Simulation summary

With DFT-PBE, we obtain for trigonal In2AlAsSb2 (P3m1) an average volume per atom of 32 A^3/atom.

Calculations on orthorhombic Sn2SiGeO8 (Immm) with MACE-MPA-0 (machine-learned potential) yield an average volume per atom of 11 A^3/atom.

Calculations on Lu2Pd2Pb (P4/mbm) with DFT (r2SCAN) yield an average volume per atom of 21 A^3/atom. In experiments on Lu2Pd2Pb (P4/mbm), the volume is 21.07 Å³/atom (diffraction).

With DFT-PBEsol, we obtain for cubic K2MgZnF6 (Fm-3m) an average volume per atom of 13 A^3/atom.

With DFT (r2SCAN), we obtain for orthorhombic Na2Bi2SO3 (Imm2) an average volume per atom of 20 A^3/atom.

With SevenNet-l3i5 (machine-learned potential), we obtain for cubic Ag2O (Pn-3m) an average volume per atom of 19 A^3/atom. When it is measured, the volume is 17.50 Å³/atom (diffraction).

Calculations on GeC3Si12 (I-4m2) with PET-MAD-S 1.6 (machine-learned potential) yield an average volume per atom of 16 A^3/atom.

Calculations on GeSiN2O (Cc) with SevenNet-0 (machine-learned potential) yield an average volume per atom of 13 A^3/atom.

With SevenNet-0+D3(BJ) (machine-learned potential), we obtain for WMoS3Se (Cm) an average volume per atom of 18 A^3/atom.

Calculations on rhombohedral In3Ga2P2As3 (R3m) with PET-OMat-S (machine-learned potential) yield an average volume per atom of 26 A^3/atom.

Calculations on molybdenum trioxide-II with rVV10 yield an average volume per atom of 13 A^3/atom. In the lab, MoO3 (Pnma) shows a volume of 12.69 Å³/atom (diffraction).

With DFT-PBE, we obtain for monoclinic Ba2Sn2HfZr3O12 (Cm) an average volume per atom of 15 A^3/atom.

Calculations on tetragonal cesium superoxide with SevenNet-0 (machine-learned potential) yield an average volume per atom of 24 A^3/atom. In the lab, CsO2 (I4/mmm) shows a volume of 24.55 Å³/atom (diffraction).

Calculations on trigonal InGaAsSb (P3m1) with PET-OMat-S (machine-learned potential) yield an average volume per atom of 30 A^3/atom.

Calculations on CoWP (Pnma) with MACE-MPA-0 (machine-learned potential) yield an average volume per atom of 12 A^3/atom.

With MACE-MPA-0 (machine-learned potential), we obtain for monoclinic Ta5NbAs2P4 (Cm) an average volume per atom of 16 A^3/atom.

With revPBE, we obtain for monoclinic ordered Sn0.5Ge0.5O2 (C2) an average volume per atom of 20 A^3/atom.

Calculations on Mg8ZnCdO10 (P2/m) with MACE-MPA-0 (machine-learned potential) yield an average volume per atom of 10 A^3/atom.

With PET-OMat-S (machine-learned potential), we obtain for monoclinic PdNiGeSi (P21/m) an average volume per atom of 14 A^3/atom.

With GFN1-xTB (tight binding), we obtain for Al6SbPAs4 (Cm) an average volume per atom of 22 A^3/atom.

With PET-OMAD-S (machine-learned potential), we obtain for Mg (R-3m) an average volume per atom of 22 A^3/atom. Experimentally, Mg (P63/mmc) has a volume of 23.24 Å³/atom (diffraction).

Calculations on ScCu2GaO4 (P-3m1) with r2SCAN+D3(BJ) yield an average volume per atom of 12 A^3/atom.

Calculations on orthorhombic HfZrW2O8 (C222) with DFT-PBEsol yield an average volume per atom of 12 A^3/atom.

With DFT (r2SCAN), we obtain for TiSi2-type titanium digermanide an average volume per atom of 16 A^3/atom. When it is measured, the volume is 15.97 Å³/atom (diffraction).